magnesium zinc selenide MgZn₂Se₃ (P4̄m2, tetragonal) by PBEsol -> lowest optical phonon at the zone centre (negative if imaginary) 41.50 cm⁻¹, mean electronic relative permittivity 6.390, mean lattice thermal conductivity at 300 K 10.94 W/(m K), lattice thermal conductivity across the c axis at 300 K 12.36 W/(m K), lattice thermal conductivity along the c axis at 300 K 8.085 W/(m K), mean lattice thermal conductivity at 300 K with a single isotope of each element 11.39 W/(m K); vs observed: MgZn2Se3 (alloy, P63mc): thermal conductivity = 2.287 W/(m K) (295 K, photopyroelectric calorimetry)
C₂F₄ (P2₁/c, monoclinic), pressurized to 1 GPa by rVV10 -> lowest optical phonon at the zone centre (negative if imaginary) 65.27 cm⁻¹